Simulation summary

PBE gives As2Ga3P [#156] ((0001) in-plane biaxial strain of +1%) (remark: without LO-TO splitting) a maximum zone-center phonon frequency (no LO-TO splitting) of 339 cm⁻¹.
MACE-MPA-0 (machine-learned potential) gives Al2O6SnSr [#123] (remark: without LO-TO splitting) a maximum zone-center phonon frequency (no LO-TO splitting) of 709 cm⁻¹.
PET-OMat-S (machine-learned potential) predicts that Ni3HgO4 [Pm-3n] (remark: without LO-TO splitting) has a maximum zone-center phonon frequency (no LO-TO splitting) of 467 cm⁻¹.
PET-OMAD-S (machine-learned potential) predicts that C2TaV [#187] (remark: without LO-TO splitting) has a maximum zone-center phonon frequency (no LO-TO splitting) of 730 cm⁻¹.
PBE predicts that La2Pb [#194] (remark: without LO-TO splitting) has a maximum zone-center phonon frequency (no LO-TO splitting) of 107 cm⁻¹.
PET-MAD-S 1.6+D3(BJ) (machine-learned potential) predicts that As3In5P2 [#44] (remark: without LO-TO splitting) has a maximum zone-center phonon frequency (no LO-TO splitting) of 326 cm⁻¹.
SevenNet-l3i5 (machine-learned potential) predicts that AsMg3P [#25] (remark: without LO-TO splitting) has a maximum zone-center phonon frequency (no LO-TO splitting) of 313 cm⁻¹.
PW91+U gives HgMnSeTe [#156] (remark: without LO-TO splitting) a maximum zone-center phonon frequency (no LO-TO splitting) of 177 cm⁻¹.
LDA gives CuPt-ordered GaInSb2 ((0001) in-plane biaxial strain of +2%) (remark: without LO-TO splitting) a maximum zone-center phonon frequency (no LO-TO splitting) of 208 cm⁻¹.
rigid-ion Morse (force field) gives O9SnSr3Zr2 [#123] (remark: without LO-TO splitting) a maximum zone-center phonon frequency (no LO-TO splitting) of 901 cm⁻¹.
PBE predicts that a sheet of Al2SSe (with the lattice vectors of Ga2SeS) (remark: without LO-TO splitting) has a maximum zone-center phonon frequency (no LO-TO splitting) of 458 cm⁻¹.
r2SCAN gives L12 Al3Sc (remark: without LO-TO splitting) a maximum zone-center phonon frequency (no LO-TO splitting) of 346 cm⁻¹.
PBEsol predicts that Ag2Na [#227] (remark: without LO-TO splitting) has a maximum zone-center phonon frequency (no LO-TO splitting) of 221 cm⁻¹.
PBEsol predicts that AlAsInSb [#115] (remark: without LO-TO splitting) has a maximum zone-center phonon frequency (no LO-TO splitting) of 330 cm⁻¹.
In experiments on unstrained MoTe2 (P63/mmc), the highest zone-centre phonon is 290 cm⁻¹ (micro-Raman). rev-vdW-DF2 gives 2H-MoTe2 [#194] ((0001) in-plane biaxial strain of +3%) (remark: without LO-TO splitting) a maximum zone-center phonon frequency (no LO-TO splitting) of 279 cm⁻¹.
PET-MAD-S 1.6 (machine-learned potential) predicts that LiS2Sb [#160] (remark: without LO-TO splitting) has a maximum zone-center phonon frequency (no LO-TO splitting) of 356 cm⁻¹.